Calculated properties

According to optB88-vdW, rhombohedral Sb2Te3 has a lattice constant a of 4.347 Å and a lattice constant c of 31.195 Å. Experiment gives Sb2Te3 (R-3m) a = 4.271, c = 30.476 Å (tetradymite-type).
At the r2SCANh level, Bi2O2Se (I4/mmm) shows a lattice constant a of 3.880 Å and a lattice constant c of 12.248 Å. As measured, it has a = 3.886, c = 12.207 Å (high-resolution X-ray diffraction).
According to r2SCAN0, rocksalt CoO (Fm-3m) has a lattice constant a of 4.235 Å. In experiments on it, a = 4.26 Å (experimental column of Table I).
According to BEEF-vdW, Pd3P2S8 (P-3m1) has a lattice constant a of 7.198 Å and a lattice constant c of 7.586 Å. In experiments on it, a = 6.836, c = 7.239 Å (diffraction).
According to r2SCAN+rVV10, Bi2I4O13 (P212121) has a lattice constant a of 5.649 Å, a lattice constant b of 12.315 Å and a lattice constant c of 16.805 Å. Experimentally, it has a = 5.683, b = 12.394, c = 16.849 Å (163 K, diffraction, on the paper's own axes).
At the BLYP level, δ-CsPbI3 (Pnma) shows a lattice constant a of 11.581 Å, a lattice constant b of 5.020 Å and a lattice constant c of 18.555 Å. When it is measured, a = 8.864, b = 12.484, c = 8.578 Å (295 K, diffraction, on the paper's own axes).
At the AM05 level, GaV4S8 (F-43m) shows a lattice constant a of 9.521 Å. When it is measured, a = 9.661 Å (300 K, X-ray powder diffraction).
At the LAK level, Rb4Ge(P2Se6)2 (Pca21) shows a lattice constant a of 14.479 Å, a lattice constant b of 7.474 Å and a lattice constant c of 24.684 Å. Measurements on Rb4Ge(P2Se6)2 (Pca21) find a = 14.188, b = 7.357, c = 24.291 Å (293 K, diffraction, on the paper's own axes).
According to revPBE, TaV2 Laves phase (Fd-3m) has a lattice constant a of 7.166 Å. In experiments on TaV2 (Fd-3m), a = 7.16 Å (MgCu2 type, neutron diffraction).
At the r2SCAN+rVV10 level, oldhamite (CaS) shows a lattice constant a of 5.674 Å. As measured, it has a = 5.69 Å (cubic).
According to r2SCAN+rVV10, tetragonal scheelite BiVO4 (I41/a) has a lattice constant a of 5.107 Å and a lattice constant c of 11.564 Å. Measurements on it find a = 5.147, c = 11.722 Å (tetragonal scheelite type).
According to vdW-DF3-opt2, GdPt (Pnma) has a lattice constant a of 7.109 Å, a lattice constant b of 4.493 Å and a lattice constant c of 5.600 Å. Experimentally, GdPt (Pnma) has a = 7.088, b = 4.499, c = 5.591 Å (polycrystal, diffraction, on the paper's own axes).
At the DFT (LDA) level, rhombohedral Bi2Te3 (R-3m) shows a lattice constant a of 4.349 Å and a lattice constant c of 29.971 Å. Measurements on it find a = 4.376, c = 30.39 Å (trigonal).
At the r2SCAN+rVV10 level, cubic NaClO3 shows a lattice constant a of 6.477 Å. Experimentally, it has a = 6.55 Å (NaClO3 type).
At the DFT (PBE) level, wurtzite AlN (P63mc) shows a lattice constant a of 3.130 Å and a lattice constant c of 5.018 Å. Measurements on it find a = 3.11, c = 4.98 Å (wurtzite).
According to optB86b-vdW, orthorhombic ZnSb (Pbca) has a lattice constant a of 6.242 Å, a lattice constant b of 7.752 Å and a lattice constant c of 8.129 Å. When it is measured, a = 6.218, b = 7.741, c = 8.115 Å (diffraction, on the paper's own axes).
According to revTPSS, MoPt2-type VPt2 (Immm) has a lattice constant a of 2.710 Å, a lattice constant b of 3.790 Å and a lattice constant c of 8.292 Å. When it is measured, a = 2.724 Å (X-ray powder diffraction, on the paper's own axes).
At the revTPSS level, TbInO3 (P63cm) shows a lattice constant a of 6.330 Å and a lattice constant c of 12.299 Å. In experiments on TbInO3 (P63cm), a = 6.309, c = 12.307 Å (273 K, diffraction).
According to HSEsol, PrAlO3 (R-3c) has a lattice constant a of 5.308 Å and a lattice constant c of 12.870 Å. When PrAlO3 (R-3c) is measured, a = 5.334, c = 12.97 Å.
According to hybrid DFT (HSE06), orthorhombic CuGeO3 has a lattice constant a of 9.036 Å, a lattice constant b of 2.946 Å and a lattice constant c of 4.944 Å. In experiments on it, a = 4.81, b = 8.47, c = 2.941 Å (orthorhombic uniform (undistorted) phase, 300 K, Pbmm setting, diffraction, on the paper's own axes).
According to BLYP, Th2S3 (Pnma) has a lattice constant a of 11.035 Å, a lattice constant b of 3.988 Å and a lattice constant c of 11.300 Å. When it is measured, a = 10.99, b = 3.96, c = 10.85 Å (diffraction, on the paper's own axes).
According to vdW-DF2, Ta2AlC MAX phase has a lattice constant a of 3.147 Å and a lattice constant c of 14.081 Å. Measurements on Ta2AlC (P63/mmc) find a = 3.07, c = 13.8 Å (MAX phase).
According to SCAN, KBaB5O9 (P21/c) has a lattice constant a of 6.676 Å, a lattice constant b of 14.469 Å, a lattice constant c of 8.468 Å and a cell angle β of 104.60 degrees.
According to r2SCAN+D4, Na3MoO4Cl (P4/nmm) has a lattice constant a of 7.429 Å and a lattice constant c of 5.287 Å. In the lab, it shows a = 7.494, c = 5.341 Å (296 K, diffraction).